Simulation summary

[DFT-LDA] ZrTiGeSi3 (space group C2), -2% biaxial strain in the (001) plane: atomic volume = 15 Å3/atom
[rVV10] Sn4Ge4Se7Te (space group Pm), +3% axial strain along [100] at fixed cross-section: mean nearest-neighbour (NN) spacing = 2.719 Å, shortest bond length from Te to its first coordination sphere = 2.826 Å, largest Te–ligand distance in the first coordination shell = 3.526 Å
[PBE+D3(BJ)] Ti3TaS8 (space group P-3m1), lattice parameters set to TaTi3Se8 values: mean density of states in a window of roughly ±0.4 eV centred on EF = 0.289 states/eV per atom
[SevenNet-0 (machine-learned potential)] Fe2SeTe (space group Pmmn), -2.4% axial strain along [001] at fixed cross-section (remark: doubtful: it relaxed to a cell whose proportions differ from the given one's by over 8%): energy difference ΔE with respect to the unstrained lattice = 3.673 meV per atom, longitudinal stress in uniaxial tension (+) or compression (−) = -2.965 GPa
[DFT (PBE)] cubic FeLaO3 (space group Pm-3m), 5 GPa (remark: doubtful): maximum spin magnetic moment on a single atom = 2.416 μB; vs observed: FeLaO3 (orthorhombic perovskite, Pnma) at ambient pressure: ordered moment 4.6 μB (for Fe)
[DFT (PBE)] TiHfO4 (space group P-4m2), lattice parameters set to HfZrO4 values: theoretical Eg^dir = 2.235 eV
[rVV10] MoWO6 (space group Pm): a = 3.876 Å, b-axis length = 3.763 Å, cell length c = 7.250 Å, ρ = 6.072 g/cm3, mean nearest-neighbour (NN) spacing = 1.799 Å, conventional unit cell angle β = 103.6 deg
[DFT (PBEsol)] Ga3ScO6 (space group Cm), (001) biaxial strain, ε = +2%: largest O–ligand distance in the first coordination shell = 2.179 Å, lattice strain Δd/d0 of the (001) planes = -1.200 %
[DFT (PBEsol)] AlGaB2N4 (space group Cm): a = 10.51 Å, b-axis length = 2.827 Å, cell length c = 5.015 Å, ρ = 4.380 g/cm3, mean nearest-neighbour (NN) spacing = 1.666 Å, conventional unit cell angle β = 117.5 deg
[MACE-MPA-0 (machine-learned potential)] Co4WNb (space group F-43m), -2.25% axial strain along [110] at fixed cross-section: energy difference ΔE with respect to the unstrained lattice = 7.392 meV per atom, longitudinal stress in uniaxial tension (+) or compression (−) = -8.792 GPa
[DFT (PBEsol)] wurtzite InN (space group P63mc), (0001) biaxial strain, ε = -1.5%: atomic volume = 15 Å3/atom; vs observed: unstrained InN (P63mc): volume 15.39 Å³/atom (diffraction)
[GW (G0W0@PBE)] cubic SrTiO3 (space group Pm-3m): theoretical Eg^dir = 3.676 eV; vs observed: smallest direct gap 3.85 eV (spectroscopic ellipsometry at room temperature)
[revPBE] Hg2Mn6CN (space group P4/mmm): mean density of states in a window of roughly ±0.2 eV centred on EF = 0.560 states/eV per atom, DOS spin polarization near EF = -38.92 %, maximum spin magnetic moment on a single atom = 3.285 μB
[DFT (PBE)] alpha-NaOH (space group Cmcm), -4.5% uniaxial strain along [010]: atomic volume = 11 Å3/atom; vs observed: unstrained NaOH (P21/m): volume 10.98 Å³/atom (diffraction)
[DFT (PBE)] B3PAsSb (space group P3m1): electron effective mass = 0.33 mₑ
[PET-OMat-S+D3(BJ) (machine-learned potential)] PtSnS4 (space group P3m1): bulk modulus B = 46 GPa
[HSE06@PBE] AlGa2YN4 (space group Pm): theoretical energy band gap = 2.5 eV
[optB88-vdW] BaSiN2 (space group P-6m2) (remark: doubtful: it includes the strain energy of another functional's geometry): enthalpy of formation = 1.0 eV atom⁻¹
[DFT-LDA] HfSiC2 (space group R3m): theoretical Eg^dir = 1.186 eV
[WC] MnFe2Ga (space group I4/mmm), +1.5% biaxial strain in the (001) plane: mean density of states in a window of roughly ±0.4 eV centred on EF = 0.842 states/eV per atom, maximum spin magnetic moment on a single atom = 2.230 μB
[DFT-LDA] ZrSiGe2 (space group P3m1): lowest zone-center optical phonon frequency (negative if imaginary) = -28.67 cm^-1
[Stillinger-Weber (force field)] HgCd2SeTe2 (space group P3m1): second-order elastic constant C44 = 18.41 GPa
[DFT (PBE)] Ir2GeSi (space group P21), (001) biaxial strain, ε = -1.5%: atomic volume = 14 Å3/atom
[DFT-LDA] CdZnSe2 (space group R3m): atomic volume = 25 Å3/atom
[HSE06 hybrid DFT] NdLaSe6, sheet: theoretical energy band gap = 0.0 eV
[PET-MAD-S 1.6 (machine-learned potential)] Pd2Pt2GeSi (space group Cm), uniaxial [010] strain of -2.4%: atomic volume = 16 Å3/atom
[DFT (PBEsol)] TiK3F7 (space group P4/mbm): second-order elastic constant C33 = 65.03 GPa, second-order elastic constant C44 = 23.02 GPa, Poisson's ratio (Hill) = 0.344
[DFT-LDA] SnNbTe4, 2D sheet: E_vac − EF = 5.3 eV
[DFT (PBEsol)] NbCrGe (space group P3m1): bulk modulus B = 161 GPa
[DFT (PBE)] Cu2BaO2 (space group I41/amd), (100) biaxial strain, ε = -1.5% (remark: doubtful): direction-averaged in-plane stress σip (positive for tension) = -2.132 GPa
[DFT (PBE)] Nb (space group Im-3m): mean density of states in a window of roughly ±0.2 eV centred on EF = 1.532 states/eV per atom, mean magnitude of the group velocity on the Fermi surface = 5.544 10⁵ m/s
[DFT (PBE)] LaIn3 (space group Pm-3m) (remark: doubtful): mean magnitude of the group velocity on the Fermi surface = 5.716 10⁵ m/s